Relaxed structures from a DFT study of K on Mo's site in MoTe2 (P63/mmc)

They can include metastable forms and reference structures, such as a clean host or a free molecule. Learned potentials proposed many of the starting structures, and made any amorphous part.

A periodic cell (KMo17Te36, charge -3), relaxed in r2SCAN+rVV10:
54
Lattice="10.6266 0 0 5.3133 9.2029 0 0 0 14.1809" pbc="T T T"
Te 2.017 0.88 1.593
Te 8.708 0.936 1.63
Te 5.37 1.004 1.624
Te 10.631 4.378 1.599
Te 12.406 7.228 1.628
Te 8.912 7.188 1.737
Te 3.423 4.02 1.832
Te 7.1 4.082 1.8
Te 5.314 7.179 1.807
Mo 3.742 1.877 3.545
Mo 6.951 1.962 3.539
K 10.724 2.1 3.545
Mo 5.268 5.086 3.544
Mo 8.87 5.213 3.544
Mo 12.351 5.37 3.542
Mo 7.187 8.14 3.542
Mo 14.026 8.103 3.549
Mo 10.716 8.238 3.544
Te 3.422 4.022 5.256
Te 7.102 4.08 5.283
Te 5.316 7.178 5.285
Te 8.913 7.186 5.349
Te 2.021 0.879 5.491
Te 8.709 0.934 5.458
Te 5.377 1.002 5.461
Te 10.63 4.376 5.493
Te 12.402 7.221 5.46
Te 3.557 2.055 8.842
Te 7.096 2.053 8.841
Te 10.64 2.054 8.842
Te 5.322 5.119 8.825
Te 8.856 5.119 8.834
Te 12.412 5.12 8.837
Te 7.091 8.178 8.837
Te 10.632 8.188 8.849
Te 14.185 8.192 8.831
Mo 1.795 1.022 10.635
Mo 5.329 1.04 10.64
Mo 8.868 1.03 10.636
Mo 3.562 4.103 10.636
Mo 7.091 4.101 10.636
Mo 10.636 4.113 10.636
Mo 5.325 7.16 10.636
Mo 8.858 7.16 10.636
Mo 12.419 7.166 10.631
Te 3.555 2.055 12.436
Te 7.103 2.053 12.439
Te 10.641 2.053 12.429
Te 5.323 5.118 12.447
Te 8.856 5.119 12.435
Te 12.414 5.121 12.429
Te 7.091 8.178 12.437
Te 10.635 8.181 12.422
Te 14.183 8.187 12.431

A periodic cell (KMo17Te36, charge -3, net moment 2 μB), relaxed in r2SCAN+rVV10:
54
Lattice="10.6266 0 0 5.3133 9.2029 0 0 0 14.1809" pbc="T T T"
Te 1.982 0.888 1.592
Te 8.682 0.922 1.63
Te 10.616 4.356 1.594
Te 5.335 0.998 1.658
Te 8.893 7.185 1.706
Te 12.386 7.198 1.667
Te 3.469 4.046 1.838
Te 7.109 4.07 1.794
Te 5.307 7.183 1.79
Mo 3.671 1.884 3.544
Mo 6.973 1.964 3.541
K 10.678 2.086 3.541
Mo 5.312 5.113 3.542
Mo 8.863 5.246 3.544
Mo 12.326 5.302 3.542
Mo 7.192 8.121 3.54
Mo 14.057 8.124 3.544
Mo 10.662 8.21 3.542
Te 3.468 4.047 5.247
Te 7.109 4.069 5.288
Te 5.309 7.184 5.296
Te 5.34 0.996 5.427
Te 8.893 7.184 5.379
Te 12.386 7.194 5.418
Te 1.985 0.888 5.486
Te 8.683 0.922 5.454
Te 10.616 4.352 5.495
Te 3.544 2.048 8.836
Te 7.082 2.046 8.837
Te 10.628 2.046 8.838
Te 5.311 5.112 8.823
Te 8.847 5.113 8.832
Te 12.4 5.112 8.83
Te 7.08 8.175 8.833
Te 10.622 8.181 8.841
Te 14.169 8.181 8.831
Mo 1.782 1.018 10.632
Mo 5.314 1.031 10.635
Mo 8.853 1.022 10.632
Mo 3.548 4.095 10.632
Mo 7.081 4.095 10.633
Mo 10.627 4.105 10.632
Mo 5.315 7.155 10.631
Mo 8.848 7.155 10.632
Mo 12.405 7.156 10.629
Te 3.542 2.047 12.434
Te 7.085 2.045 12.433
Te 10.627 2.046 12.425
Te 5.311 5.11 12.441
Te 8.847 5.112 12.43
Te 12.402 5.113 12.427
Te 7.08 8.174 12.433
Te 10.625 8.175 12.422
Te 14.169 8.177 12.426

A periodic cell (KMo17Te36, charge -1), relaxed in r2SCAN+rVV10:
54
Lattice="10.6266 0 0 5.3133 9.2029 0 0 0 14.1809" pbc="T T T"
Te 2.058 0.82 1.566
Te 8.618 0.879 1.604
Te 10.599 4.458 1.576
Te 5.325 1.002 1.661
Te 8.915 7.194 1.688
Te 12.377 7.183 1.671
Te 3.434 4.023 1.838
Te 7.098 4.071 1.786
Te 5.301 7.16 1.781
K 10.692 2.1 3.379
Mo 5.289 5.088 3.548
Mo 8.832 5.272 3.535
Mo 7.2 8.078 3.519
Mo 14.056 8.117 3.543
Mo 10.663 8.211 3.548
Mo 3.676 1.886 3.577
Mo 6.973 1.968 3.557
Mo 12.331 5.296 3.572
Te 3.459 4.041 5.287
Te 7.108 4.075 5.299
Te 5.314 7.172 5.295
Te 1.961 0.873 5.412
Te 8.734 0.948 5.391
Te 5.353 0.996 5.443
Te 10.594 4.34 5.445
Te 8.902 7.19 5.409
Te 12.395 7.203 5.431
Te 3.54 2.042 8.825
Te 7.085 2.045 8.827
Te 10.627 2.045 8.829
Te 5.31 5.11 8.813
Te 8.848 5.112 8.827
Te 12.396 5.111 8.82
Te 7.079 8.178 8.83
Te 10.625 8.18 8.834
Te 14.17 8.181 8.826
Mo 1.776 1.021 10.627
Mo 5.317 1.029 10.619
Mo 8.857 1.024 10.623
Mo 3.547 4.093 10.613
Mo 7.078 4.093 10.619
Mo 10.628 4.099 10.622
Mo 5.314 7.151 10.617
Mo 8.852 7.158 10.62
Mo 12.405 7.155 10.618
Te 3.546 2.049 12.412
Te 7.083 2.046 12.415
Te 10.625 2.047 12.421
Te 5.308 5.107 12.422
Te 8.845 5.112 12.411
Te 12.406 5.111 12.41
Te 7.079 8.169 12.415
Te 10.627 8.176 12.409
Te 14.17 8.173 12.412

A periodic cell (KMo17Te36, charge -1, net moment 2 μB), relaxed in r2SCAN+rVV10 with forces of up to 0.17 eV/Å left:
54
Lattice="10.6266 0 0 5.3133 9.2029 0 0 0 14.1809" pbc="T T T"
Te 2.027 0.792 1.621
Te 10.549 4.439 1.617
Te 8.925 7.2 1.619
Te 8.713 0.944 1.651
Te 5.354 0.997 1.66
Te 12.391 7.209 1.675
Te 3.445 4.036 1.84
Te 7.086 4.077 1.777
Te 5.304 7.166 1.778
Mo 3.674 1.865 3.542
Mo 6.981 1.989 3.546
K 10.764 2.139 3.525
Mo 5.312 5.109 3.544
Mo 8.761 5.321 3.546
Mo 12.302 5.307 3.547
Mo 7.227 8.001 3.541
Mo 14.075 8.131 3.542
Mo 10.648 8.2 3.544
Te 3.448 4.035 5.249
Te 7.086 4.078 5.313
Te 5.305 7.167 5.309
Te 2.018 0.795 5.448
Te 5.353 0.993 5.428
Te 8.724 0.952 5.423
Te 12.393 7.208 5.415
Te 10.556 4.416 5.475
Te 8.927 7.192 5.466
Te 3.541 2.045 8.838
Te 7.082 2.047 8.84
Te 10.627 2.044 8.834
Te 5.304 5.109 8.826
Te 8.843 5.111 8.842
Te 12.397 5.111 8.835
Te 7.076 8.173 8.843
Te 10.626 8.183 8.848
Te 14.17 8.181 8.835
Mo 1.775 1.022 10.633
Mo 5.315 1.032 10.634
Mo 8.859 1.026 10.632
Mo 3.544 4.092 10.632
Mo 7.073 4.095 10.632
Mo 10.626 4.096 10.63
Mo 5.31 7.149 10.631
Mo 8.853 7.158 10.631
Mo 12.406 7.157 10.63
Te 3.54 2.045 12.429
Te 7.085 2.046 12.428
Te 10.626 2.046 12.429
Te 5.304 5.107 12.438
Te 8.845 5.11 12.419
Te 12.398 5.111 12.424
Te 7.077 8.171 12.421
Te 10.628 8.177 12.417
Te 14.17 8.178 12.424

A periodic cell (KMo17Te36, charge +1), relaxed in r2SCAN+rVV10:
54
Lattice="10.6266 0 0 5.3133 9.2029 0 0 0 14.1809" pbc="T T T"
Te 8.984 7.237 1.5
Te 2.165 0.626 1.645
Te 8.631 0.894 1.588
Te 5.377 1.014 1.726
Te 10.473 4.639 1.663
Te 12.412 7.211 1.729
Te 7.05 4.08 1.812
Te 5.283 7.142 1.818
Te 3.404 4.007 1.888
K 10.784 2.137 3.258
Mo 3.662 1.86 3.619
Mo 7.033 2.009 3.596
Mo 5.288 5.094 3.597
Mo 12.298 5.305 3.62
Mo 8.664 5.404 3.586
Mo 7.246 7.875 3.578
Mo 10.635 8.184 3.576
Mo 14.096 8.161 3.587
Te 3.442 4.033 5.335
Te 1.953 0.783 5.382
Te 5.385 0.996 5.447
Te 8.848 1.023 5.39
Te 7.076 4.086 5.37
Te 10.511 4.365 5.393
Te 5.304 7.16 5.357
Te 12.406 7.232 5.448
Te 8.952 7.208 5.58
Te 3.536 2.04 8.816
Te 7.086 2.047 8.823
Te 10.627 2.046 8.817
Te 5.297 5.104 8.81
Te 8.846 5.108 8.831
Te 12.39 5.109 8.817
Te 7.076 8.179 8.833
Te 10.635 8.187 8.84
Te 14.17 8.182 8.821
Mo 1.77 1.028 10.62
Mo 5.316 1.038 10.615
Mo 8.862 1.029 10.618
Mo 3.539 4.089 10.612
Mo 7.069 4.094 10.612
Mo 10.627 4.091 10.617
Mo 5.309 7.145 10.61
Mo 8.857 7.16 10.615
Mo 12.409 7.154 10.615
Te 3.541 2.044 12.412
Te 10.626 2.046 12.422
Te 7.082 2.052 12.409
Te 5.301 5.106 12.416
Te 8.842 5.107 12.398
Te 12.397 5.109 12.41
Te 7.073 8.169 12.398
Te 10.634 8.183 12.398
Te 14.173 8.173 12.406

A periodic cell (KMo17Te36, charge +1, net moment 2 μB), relaxed in r2SCAN+rVV10:
54
Lattice="10.6266 0 0 5.3133 9.2029 0 0 0 14.1809" pbc="T T T"
Te 8.968 7.231 1.534
Te 2.127 0.671 1.628
Te 5.367 0.993 1.638
Te 10.495 4.597 1.628
Te 12.396 7.224 1.645
Te 8.663 0.907 1.686
Te 7.059 4.08 1.792
Te 5.293 7.141 1.792
Te 3.407 4.014 1.876
K 10.853 2.192 3.365
Mo 10.658 8.204 3.55
Mo 3.713 1.84 3.577
Mo 6.96 1.997 3.566
Mo 5.301 5.104 3.573
Mo 8.683 5.39 3.563
Mo 12.301 5.361 3.581
Mo 7.243 7.893 3.555
Mo 14.071 8.095 3.567
Te 8.798 0.987 5.342
Te 3.427 4.024 5.274
Te 7.077 4.079 5.339
Te 5.306 7.155 5.337
Te 1.995 0.763 5.402
Te 10.515 4.416 5.42
Te 5.369 0.975 5.476
Te 8.966 7.219 5.541
Te 12.384 7.234 5.471
Te 3.536 2.042 8.836
Te 7.086 2.047 8.839
Te 10.625 2.045 8.826
Te 5.299 5.104 8.822
Te 8.839 5.109 8.848
Te 12.391 5.11 8.834
Te 7.072 8.172 8.844
Te 14.172 8.183 8.834
Te 10.628 8.185 8.858
Mo 1.767 1.024 10.63
Mo 5.317 1.035 10.633
Mo 8.864 1.029 10.629
Mo 3.541 4.091 10.627
Mo 7.067 4.094 10.629
Mo 10.625 4.088 10.628
Mo 5.308 7.142 10.627
Mo 8.852 7.159 10.631
Mo 12.409 7.157 10.628
Te 3.536 2.043 12.421
Te 7.088 2.048 12.423
Te 10.626 2.044 12.432
Te 5.299 5.103 12.434
Te 8.839 5.105 12.412
Te 12.396 5.108 12.419
Te 7.07 8.167 12.411
Te 10.63 8.178 12.408
Te 14.173 8.178 12.417

A periodic cell (KMo17Te36, charge +3), relaxed in r2SCAN+rVV10:
54
Lattice="10.6266 0 0 5.3133 9.2029 0 0 0 14.1809" pbc="T T T"
Te 8.981 7.238 1.539
Te 2.196 0.596 1.675
Te 8.583 0.857 1.662
Te 10.46 4.682 1.678
Te 5.363 1.016 1.751
Te 12.407 7.189 1.758
Te 7.046 4.077 1.866
Te 5.292 7.124 1.868
Te 3.393 4 1.965
K 10.815 2.169 3.191
Mo 7.245 7.88 3.645
Mo 14.098 8.133 3.641
Mo 10.657 8.198 3.621
Mo 3.657 1.843 3.697
Mo 7.013 2.007 3.658
Mo 5.3 5.096 3.664
Mo 12.28 5.308 3.698
Mo 8.669 5.39 3.651
Te 1.895 0.816 5.411
Te 8.889 1.042 5.379
Te 3.442 4.034 5.385
Te 7.079 4.076 5.426
Te 10.516 4.313 5.431
Te 5.304 7.159 5.413
Te 5.378 0.99 5.514
Te 12.406 7.236 5.509
Te 8.957 7.21 5.605
Te 3.531 2.041 8.755
Te 7.093 2.04 8.766
Te 10.618 2.04 8.761
Te 5.293 5.101 8.75
Te 8.842 5.109 8.772
Te 12.384 5.111 8.754
Te 7.074 8.175 8.769
Te 10.633 8.187 8.788
Te 14.171 8.193 8.763
Mo 1.772 1.028 10.542
Mo 5.32 1.038 10.539
Mo 3.533 4.086 10.533
Mo 7.074 4.092 10.535
Mo 10.628 4.09 10.539
Mo 5.312 7.147 10.533
Mo 8.85 7.159 10.537
Mo 12.418 7.158 10.54
Mo 8.857 1.025 10.558
Te 3.54 2.044 12.341
Te 5.3 5.099 12.343
Te 8.842 5.106 12.33
Te 12.398 5.104 12.341
Te 7.075 8.168 12.332
Te 10.633 8.179 12.326
Te 14.176 8.168 12.345
Te 7.082 2.047 12.351
Te 10.632 2.044 12.356

A periodic cell (KMo17Te36, charge +3, net moment 2 μB), relaxed in r2SCAN+rVV10:
54
Lattice="10.6266 0 0 5.3133 9.2029 0 0 0 14.1809" pbc="T T T"
Te 8.985 7.245 1.559
Te 2.197 0.618 1.674
Te 8.552 0.837 1.673
Te 5.371 1.017 1.719
Te 10.488 4.694 1.681
Te 12.417 7.222 1.715
Te 3.405 4.01 1.939
Te 7.054 4.08 1.867
Te 5.292 7.127 1.862
K 10.788 2.157 3.194
Mo 8.684 5.383 3.645
Mo 7.227 7.901 3.635
Mo 14.092 8.103 3.649
Mo 10.673 8.212 3.615
Mo 3.68 1.848 3.667
Mo 6.989 2 3.653
Mo 5.296 5.1 3.658
Mo 12.303 5.34 3.668
Te 1.91 0.827 5.41
Te 8.864 1.021 5.366
Te 3.433 4.029 5.364
Te 7.084 4.086 5.424
Te 10.532 4.318 5.421
Te 5.315 7.151 5.425
Te 5.371 0.99 5.527
Te 12.397 7.229 5.53
Te 8.958 7.222 5.59
Te 3.53 2.04 8.784
Te 7.09 2.043 8.79
Te 10.625 2.045 8.782
Te 5.294 5.103 8.78
Te 8.845 5.105 8.794
Te 12.386 5.106 8.786
Te 7.074 8.18 8.794
Te 10.632 8.188 8.819
Te 14.168 8.188 8.785
Mo 1.77 1.024 10.577
Mo 5.317 1.044 10.572
Mo 8.867 1.028 10.576
Mo 3.539 4.086 10.568
Mo 7.075 4.094 10.565
Mo 10.623 4.093 10.574
Mo 5.31 7.153 10.562
Mo 8.852 7.156 10.567
Mo 12.414 7.154 10.57
Te 3.54 2.045 12.375
Te 10.628 2.045 12.384
Te 7.088 2.051 12.371
Te 5.302 5.106 12.372
Te 8.84 5.108 12.364
Te 12.397 5.107 12.371
Te 7.074 8.164 12.361
Te 10.63 8.18 12.355
Te 14.176 8.174 12.368

A periodic cell (KMo17Te36, charge -2, net moment 1 μB), relaxed in r2SCAN+rVV10 with forces of up to 0.16 eV/Å left:
54
Lattice="10.6266 0 0 5.3133 9.2029 0 0 0 14.1809" pbc="T T T"
Te 2.008 0.89 1.599
Te 8.681 0.921 1.621
Te 10.64 4.363 1.604
Te 5.352 1.006 1.654
Te 8.909 7.183 1.722
Te 12.396 7.202 1.65
Te 3.471 4.046 1.805
Te 7.108 4.079 1.797
Te 5.313 7.192 1.8
Mo 3.708 1.93 3.546
Mo 6.968 1.966 3.546
K 10.684 2.077 3.542
Mo 5.284 5.1 3.545
Mo 8.872 5.228 3.545
Mo 12.389 5.316 3.545
Mo 7.199 8.133 3.543
Mo 14.029 8.115 3.543
Mo 10.695 8.22 3.545
Te 3.472 4.047 5.285
Te 7.108 4.08 5.293
Te 5.314 7.194 5.289
Te 5.353 1.004 5.436
Te 8.909 7.182 5.367
Te 12.398 7.2 5.439
Te 2.007 0.892 5.487
Te 8.682 0.922 5.467
Te 10.64 4.361 5.488
Te 3.556 2.056 8.844
Te 7.095 2.056 8.842
Te 10.64 2.052 8.839
Te 5.322 5.12 8.827
Te 8.859 5.12 8.838
Te 12.414 5.12 8.84
Te 7.092 8.181 8.84
Te 10.634 8.188 8.847
Te 14.184 8.189 8.839
Mo 1.791 1.027 10.636
Mo 5.329 1.038 10.637
Mo 8.869 1.032 10.635
Mo 3.562 4.103 10.635
Mo 7.092 4.104 10.635
Mo 10.64 4.108 10.634
Mo 5.327 7.16 10.635
Mo 8.862 7.163 10.635
Mo 12.418 7.166 10.633
Te 3.556 2.055 12.431
Te 7.099 2.055 12.432
Te 10.639 2.053 12.431
Te 5.324 5.117 12.443
Te 8.86 5.119 12.43
Te 12.415 5.12 12.426
Te 7.093 8.18 12.432
Te 10.637 8.184 12.423
Te 14.183 8.185 12.427

A periodic cell (KMo17Te36, charge -2, net moment 3 μB), relaxed in r2SCAN+rVV10 with forces of up to 0.20 eV/Å left:
54
Lattice="10.6266 0 0 5.3133 9.2029 0 0 0 14.1809" pbc="T T T"
Te 1.982 0.893 1.592
Te 8.694 0.926 1.6
Te 10.621 4.354 1.614
Te 5.347 1.009 1.682
Te 8.897 7.193 1.712
Te 12.403 7.203 1.682
Te 3.491 4.06 1.819
Te 7.117 4.079 1.787
Te 5.317 7.186 1.786
Mo 3.651 1.905 3.541
Mo 7.007 1.97 3.543
K 10.669 2.07 3.546
Mo 5.326 5.119 3.544
Mo 8.881 5.233 3.545
Mo 12.345 5.279 3.547
Mo 7.196 8.141 3.544
Mo 14.07 8.148 3.545
Mo 10.675 8.213 3.544
Te 3.494 4.056 5.268
Te 7.114 4.078 5.301
Te 5.318 7.188 5.303
Te 5.351 1.007 5.404
Te 8.904 7.182 5.376
Te 12.402 7.198 5.407
Te 1.989 0.884 5.482
Te 8.691 0.927 5.49
Te 10.626 4.346 5.49
Te 3.556 2.055 8.841
Te 7.097 2.054 8.842
Te 10.641 2.053 8.839
Te 5.322 5.12 8.829
Te 8.86 5.121 8.838
Te 12.415 5.121 8.837
Te 7.093 8.184 8.841
Te 10.635 8.186 8.848
Te 14.183 8.189 8.837
Mo 1.792 1.029 10.637
Mo 5.328 1.038 10.636
Mo 8.87 1.032 10.636
Mo 3.562 4.102 10.635
Mo 7.092 4.103 10.635
Mo 10.641 4.109 10.634
Mo 5.327 7.161 10.636
Mo 8.862 7.164 10.636
Mo 12.418 7.165 10.634
Te 3.557 2.054 12.435
Te 7.098 2.053 12.433
Te 10.64 2.054 12.432
Te 5.324 5.117 12.442
Te 8.861 5.119 12.43
Te 12.414 5.12 12.429
Te 7.093 8.182 12.433
Te 10.637 8.184 12.422
Te 14.183 8.186 12.43

A periodic cell (KMo17Te36, net moment 1 μB), relaxed in r2SCAN+rVV10:
54
Lattice="10.6266 0 0 5.3133 9.2029 0 0 0 14.1809" pbc="T T T"
Te 8.966 7.228 1.532
Te 2.14 0.648 1.616
Te 8.673 0.919 1.606
Te 10.48 4.609 1.625
Te 5.373 1.007 1.697
Te 12.408 7.221 1.705
Te 7.053 4.079 1.804
Te 5.284 7.14 1.806
Te 3.394 4.008 1.881
K 10.826 2.164 3.296
Mo 3.682 1.849 3.599
Mo 7.013 1.996 3.578
Mo 5.286 5.095 3.582
Mo 12.292 5.329 3.601
Mo 8.678 5.382 3.574
Mo 7.235 7.891 3.565
Mo 14.087 8.146 3.577
Mo 10.64 8.193 3.563
Te 3.429 4.026 5.298
Te 7.077 4.078 5.344
Te 5.301 7.161 5.339
Te 1.959 0.787 5.393
Te 5.389 0.989 5.449
Te 8.855 1.022 5.381
Te 10.517 4.366 5.409
Te 12.401 7.239 5.448
Te 8.946 7.206 5.548
Te 3.537 2.04 8.829
Te 7.085 2.046 8.834
Te 10.627 2.046 8.828
Te 5.298 5.104 8.819
Te 8.844 5.109 8.84
Te 12.391 5.11 8.827
Te 7.075 8.175 8.841
Te 10.629 8.185 8.849
Te 14.171 8.182 8.829
Mo 1.77 1.024 10.629
Mo 5.315 1.035 10.628
Mo 8.861 1.028 10.628
Mo 3.539 4.089 10.623
Mo 7.069 4.094 10.623
Mo 10.626 4.093 10.627
Mo 5.308 7.144 10.622
Mo 8.854 7.159 10.627
Mo 12.407 7.156 10.623
Te 3.539 2.044 12.42
Te 10.626 2.046 12.429
Te 7.084 2.05 12.42
Te 5.3 5.104 12.428
Te 8.841 5.107 12.409
Te 12.397 5.11 12.419
Te 7.071 8.168 12.409
Te 10.632 8.18 12.409
Te 14.172 8.175 12.416

A periodic cell (KMo17Te36, net moment 3 μB), relaxed in r2SCAN+rVV10:
54
Lattice="10.6266 0 0 5.3133 9.2029 0 0 0 14.1809" pbc="T T T"
Te 2.049 0.833 1.607
Te 5.342 0.978 1.576
Te 10.611 4.448 1.612
Te 12.37 7.213 1.583
Te 8.634 0.889 1.681
Te 8.927 7.196 1.672
Te 3.433 4.027 1.8
Te 7.09 4.078 1.786
Te 5.302 7.163 1.789
Mo 3.754 1.904 3.532
Mo 6.882 1.959 3.531
K 10.74 2.124 3.505
Mo 5.258 5.074 3.535
Mo 8.837 5.254 3.541
Mo 12.384 5.359 3.537
Mo 13.992 8.047 3.534
Mo 7.205 8.088 3.529
Mo 10.693 8.225 3.531
Te 3.436 4.026 5.272
Te 7.088 4.074 5.283
Te 5.306 7.165 5.278
Te 2.039 0.844 5.436
Te 8.652 0.901 5.369
Te 8.928 7.196 5.39
Te 5.349 0.974 5.486
Te 10.612 4.411 5.457
Te 12.368 7.209 5.483
Te 3.54 2.046 8.835
Te 7.085 2.047 8.832
Te 10.625 2.043 8.819
Te 5.308 5.109 8.81
Te 8.844 5.111 8.832
Te 12.399 5.109 8.832
Te 7.076 8.171 8.829
Te 10.622 8.181 8.841
Te 14.174 8.18 8.827
Mo 1.769 1.021 10.621
Mo 5.317 1.029 10.624
Mo 8.863 1.027 10.62
Mo 3.551 4.096 10.621
Mo 7.073 4.096 10.621
Mo 10.625 4.09 10.62
Mo 5.313 7.145 10.62
Mo 8.851 7.157 10.622
Mo 12.405 7.16 10.619
Te 3.539 2.045 12.41
Te 7.089 2.047 12.413
Te 10.625 2.043 12.422
Te 5.309 5.108 12.429
Te 8.845 5.108 12.411
Te 12.4 5.11 12.407
Te 7.076 8.17 12.411
Te 10.625 8.175 12.404
Te 14.173 8.177 12.41

A periodic cell (KMo17Te36, charge +2, net moment 1 μB), relaxed in r2SCAN+rVV10:
54
Lattice="10.6266 0 0 5.3133 9.2029 0 0 0 14.1809" pbc="T T T"
Te 8.991 7.245 1.499
Te 2.191 0.612 1.633
Te 8.606 0.873 1.625
Te 10.474 4.675 1.644
Te 5.375 1.018 1.702
Te 12.416 7.211 1.705
Te 7.046 4.085 1.815
Te 5.293 7.124 1.816
Te 3.4 4.009 1.901
K 10.816 2.164 3.191
Mo 3.668 1.851 3.629
Mo 7.017 2.017 3.601
Mo 5.292 5.096 3.609
Mo 12.292 5.322 3.631
Mo 8.673 5.4 3.589
Mo 7.245 7.881 3.583
Mo 14.111 8.135 3.589
Mo 10.658 8.202 3.573
Te 8.871 1.033 5.341
Te 3.437 4.033 5.338
Te 1.928 0.802 5.375
Te 7.082 4.089 5.378
Te 10.518 4.346 5.386
Te 5.313 7.156 5.371
Te 5.38 0.996 5.465
Te 12.409 7.239 5.463
Te 8.962 7.218 5.564
Te 3.537 2.042 8.81
Te 7.091 2.047 8.817
Te 10.626 2.046 8.811
Te 5.299 5.104 8.802
Te 8.847 5.111 8.826
Te 12.391 5.114 8.81
Te 7.078 8.179 8.824
Te 10.637 8.19 8.837
Te 14.174 8.188 8.814
Mo 1.771 1.031 10.609
Mo 5.322 1.039 10.606
Mo 8.864 1.03 10.612
Mo 3.541 4.091 10.6
Mo 7.073 4.096 10.602
Mo 10.63 4.091 10.607
Mo 5.314 7.147 10.599
Mo 8.857 7.162 10.605
Mo 12.415 7.159 10.607
Te 3.543 2.047 12.401
Te 10.631 2.048 12.416
Te 7.088 2.052 12.404
Te 5.302 5.105 12.408
Te 8.842 5.109 12.39
Te 12.401 5.11 12.401
Te 7.075 8.169 12.389
Te 10.635 8.182 12.388
Te 14.178 8.176 12.399

A periodic cell (KMo17Te36, charge -5), relaxed in r2SCAN+rVV10:
54
Lattice="10.6266 0 0 5.3133 9.2029 0 0 0 14.1809" pbc="T T T"
Te 1.968 0.914 1.605
Te 8.685 0.925 1.59
Te 10.636 4.332 1.608
Te 5.344 1.006 1.671
Te 8.893 7.188 1.723
Te 12.403 7.207 1.681
Te 3.493 4.059 1.832
Te 7.126 4.085 1.797
Te 5.327 7.185 1.799
Mo 3.67 1.91 3.546
Mo 6.986 1.976 3.539
K 10.633 2.055 3.545
Mo 5.323 5.114 3.544
Mo 8.896 5.237 3.543
Mo 12.349 5.291 3.542
Mo 7.192 8.147 3.546
Mo 10.669 8.212 3.545
Mo 14.08 8.124 3.55
Te 3.491 4.061 5.256
Te 7.129 4.081 5.28
Te 5.329 7.179 5.303
Te 5.351 1.004 5.417
Te 8.893 7.188 5.366
Te 12.401 7.199 5.41
Te 1.974 0.912 5.483
Te 8.687 0.922 5.5
Te 10.634 4.328 5.483
Te 3.558 2.06 8.829
Te 7.097 2.056 8.834
Te 5.327 5.123 8.817
Te 8.858 5.122 8.823
Te 12.418 5.119 8.823
Te 7.092 8.175 8.822
Te 14.184 8.186 8.822
Te 10.64 2.056 8.858
Te 10.636 8.188 8.851
Mo 1.816 1.013 10.632
Mo 8.85 1.02 10.634
Mo 5.324 1.056 10.638
Mo 3.563 4.104 10.635
Mo 7.095 4.105 10.635
Mo 10.639 4.14 10.638
Mo 12.429 7.149 10.632
Mo 5.329 7.16 10.635
Mo 8.848 7.151 10.635
Te 3.556 2.058 12.445
Te 7.1 2.056 12.447
Te 10.641 2.054 12.412
Te 8.854 5.122 12.449
Te 12.42 5.12 12.443
Te 7.095 8.179 12.444
Te 10.638 8.184 12.419
Te 14.183 8.185 12.436
Te 5.329 5.12 12.453

A periodic cell (KMo17Te36, charge -4, net moment 1 μB), relaxed in r2SCAN+rVV10:
54
Lattice="10.6266 0 0 5.3133 9.2029 0 0 0 14.1809" pbc="T T T"
Te 1.984 0.899 1.587
Te 8.701 0.933 1.62
Te 10.629 4.348 1.593
Te 5.345 1.002 1.659
Te 8.902 7.189 1.701
Te 12.399 7.208 1.668
Te 3.478 4.053 1.849
Te 7.12 4.081 1.792
Te 5.322 7.189 1.798
Mo 3.676 1.879 3.546
Mo 6.973 1.968 3.538
K 10.686 2.081 3.544
Mo 5.331 5.12 3.544
Mo 8.879 5.249 3.544
Mo 12.324 5.309 3.542
Mo 7.207 8.13 3.544
Mo 10.681 8.218 3.544
Mo 14.058 8.121 3.551
Te 3.478 4.052 5.239
Te 7.123 4.077 5.288
Te 5.324 7.186 5.301
Te 5.353 1.001 5.427
Te 8.902 7.188 5.387
Te 12.395 7.2 5.423
Te 1.988 0.898 5.498
Te 8.701 0.933 5.468
Te 10.628 4.343 5.5
Te 3.557 2.056 8.837
Te 7.095 2.054 8.839
Te 10.641 2.055 8.844
Te 5.324 5.12 8.82
Te 8.858 5.12 8.832
Te 12.414 5.12 8.832
Te 7.091 8.178 8.832
Te 10.633 8.189 8.845
Te 14.185 8.191 8.828
Mo 1.799 1.02 10.634
Mo 5.327 1.041 10.64
Mo 8.865 1.029 10.635
Mo 3.563 4.103 10.635
Mo 7.092 4.102 10.636
Mo 10.638 4.119 10.637
Mo 5.327 7.16 10.635
Mo 8.856 7.159 10.635
Mo 12.42 7.163 10.63
Te 3.555 2.055 12.439
Te 7.101 2.053 12.443
Te 10.641 2.053 12.427
Te 8.856 5.12 12.438
Te 12.416 5.121 12.434
Te 7.092 8.179 12.439
Te 10.638 8.182 12.426
Te 14.182 8.186 12.432
Te 5.325 5.119 12.45

A periodic cell (KMo17Te36, charge +1), relaxed in r2SCAN+rVV10:
54
Lattice="10.6266 0 0 5.3133 9.2029 0 0 0 14.1809" pbc="T T T"
Te 12.32 7.17 1.549
Te 8.401 0.704 1.622
Te 2.116 0.799 1.556
Te 5.259 0.983 1.62
Te 10.667 4.598 1.598
Te 8.877 7.178 1.696
Te 3.473 4.028 1.82
Te 7.111 4.04 1.838
Te 5.286 7.143 1.82
K 10.564 2.057 3.131
Mo 7.179 8.108 3.543
Mo 10.647 8.184 3.539
Mo 3.654 1.916 3.595
Mo 6.869 1.923 3.582
Mo 5.265 5.066 3.593
Mo 8.869 5.274 3.578
Mo 12.42 5.319 3.591
Mo 13.974 7.978 3.575
Te 8.693 0.898 5.3
Te 3.465 4.032 5.344
Te 7.118 4.048 5.322
Te 5.301 7.172 5.321
Te 1.831 0.957 5.357
Te 10.626 4.244 5.364
Te 8.888 7.214 5.419
Te 5.272 0.964 5.482
Te 12.331 7.162 5.512
Te 3.547 2.038 8.822
Te 7.097 2.034 8.817
Te 10.633 2.035 8.815
Te 5.325 5.101 8.801
Te 8.862 5.1 8.819
Te 12.406 5.1 8.822
Te 7.089 8.173 8.819
Te 10.635 8.176 8.835
Te 14.179 8.174 8.82
Mo 1.78 1.02 10.619
Mo 5.329 1.026 10.613
Mo 8.87 1.02 10.617
Mo 3.566 4.088 10.607
Mo 7.09 4.084 10.609
Mo 10.637 4.08 10.614
Mo 5.329 7.139 10.605
Mo 8.863 7.148 10.611
Mo 12.414 7.151 10.613
Te 3.554 2.044 12.401
Te 7.094 2.042 12.406
Te 10.634 2.038 12.421
Te 5.325 5.101 12.416
Te 8.854 5.102 12.402
Te 12.416 5.1 12.396
Te 7.088 8.16 12.401
Te 10.632 8.17 12.398
Te 14.186 8.165 12.398
